Simulation summary

With LAK, we obtain for RuB (P-6m2) (+3.6% biaxial strain in the (11-20) plane) a V/N of 10.9 A^3/atom. Calculations on trigonal Pb5SnS5Se (P3m1) (biaxial ε∥ = +1.2%, (0001) plane) with LDA yield a V/N of 25.8 A^3/atom. With PBEsol, we obtain for CsRbHOBr (Cm) a V/N of 28.0 A^3/atom. Calculations on hexagonal Nb4ZnSiC2 (P-6m2) with HSE06 yield a V/N of 14.1 A^3/atom. With PBEsol, we obtain for tetragonal Sr2BiH2 (I4/mmm) a V/N of 22.6 A^3/atom. With HSE06, we obtain for rhombohedral LaYBi2 (R-3m) (biaxial ε∥ = +1%, (10-10) plane) a V/N of 34.3 A^3/atom. Calculations on Pd3CuAg2 (P-3m1) with SevenNet-0 (machine-learned potential) yield a V/N of 15.9 A^3/atom. Calculations on LaTeF (P-6m2) with PBEsol yield a V/N of 23.4 A^3/atom. With LDA, we obtain for Ag2CdGeTe2Se2 (C2) (+0.75% biaxial strain in the (100) plane) a V/N of 28.2 A^3/atom. With PBEsol, we obtain for tetragonal MoWO6 (P4/n) a V/N of 13.5 A^3/atom. With HSE06+D3(BJ), we obtain for orthorhombic Hg2TeSe (Pmn2_1) a V/N of 28.7 A^3/atom. Experimentally, unstrained BaRuO3 (R-3m) has a volume of 13.78 Å³/atom (diffraction). With PBEsol, we obtain for 9R-BaRuO3 (R-3m) (under uniaxial strain of -0.8% in the [0001] direction) a V/N of 13.4 A^3/atom. Calculations on monoclinic Al2Ga2SnAs2Se (C2) with r2SCAN yield a V/N of 24.9 A^3/atom. Calculations on rhombohedral Cd5S2Se3 (R3m) with PET-OMat-S+D3(BJ) (machine-learned potential) yield a V/N of 27.2 A^3/atom. With PBEsol, we obtain for trigonal La3In2Al (P-3m1) a V/N of 28.6 A^3/atom. With MACE-MPA-0+D3(BJ) (machine-learned potential), we obtain for trigonal AlAsSnSe (P3m1) a V/N of 27.1 A^3/atom. Calculations on monoclinic Si2GeAl (Cm) with PET-OMAD-S (machine-learned potential) yield a V/N of 16.6 A^3/atom. In experiments on unstrained FeGe (P213), the volume is 12.89 Å³/atom (diffraction). Calculations on B35 FeGe (biaxial ε∥ = -1.5%, (10-10) plane) with r2SCAN yield a V/N of 14.4 A^3/atom. Calculations on tetragonal LaTiPt2Zn (I-4m2) (biaxial ε∥ = +2.25%, (100) plane) with HSE06 yield a V/N of 20.1 A^3/atom. With r2SCAN, we obtain for tetragonal MgHg3S4 (I-42m) a V/N of 25.1 A^3/atom. When unstrained SiO2 (C2/c) is measured, the volume is 11.38 Å³/atom (diffraction). With r2SCAN, we obtain for coesite (SiO2) (C2/c) (biaxial ε∥ = +1.2%, (100) plane) a V/N of 11.7 A^3/atom. In experiments on unstrained ZrSi (Cmcm), the volume is 17.49 Å³/atom (diffraction). With HISS, we obtain for beta-ZrSi (Cmcm) (+2.4% uniaxial strain along [010]) a V/N of 17.6 A^3/atom. Calculations on CdPtNiZn (I-4m2) with PBEsol yield a V/N of 14.3 A^3/atom. Calculations on monoclinic Cd5ZnTe3SSe2 (Cm) with PET-OMat-S (machine-learned potential) yield a V/N of 31.2 A^3/atom. With rSCAN, we obtain for hexagonal Cu3Zn (P-6m2) a V/N of 12.0 A^3/atom. With r2SCAN+D3(BJ), we obtain for tetragonal K2Bi2O2SSe (P4mm) a V/N of 21.0 A^3/atom. Calculations on Rb2Be2BrCl5 (Cm) with PBEsol yield a V/N of 27.8 A^3/atom. With HSE06, we obtain for cubic Rb2CdZnF6 (Fm-3m) a V/N of 15.7 A^3/atom. Calculations on hexagonal Ge3P4 (P6_3/m) with PET-MAD-S 1.6 (machine-learned potential) yield a V/N of 23.8 A^3/atom. Experimentally, TaPd2 (Immm) has a volume of 15.36 Å³/atom (diffraction). Calculations on orthorhombic TaPd2 (Cmcm) with r2SCAN (remark: doubtful) yield a V/N of 15.8 A^3/atom. Calculations on rhombohedral CdHgSeTe (R3m) with Stillinger-Weber (force field) yield a V/N of 30.8 A^3/atom. Measurements on GeP (C2/m) find a volume of 20.75 Å³/atom (90 K, diffraction). Calculations on tetragonal GeP with HISS yield a V/N of 17.4 A^3/atom.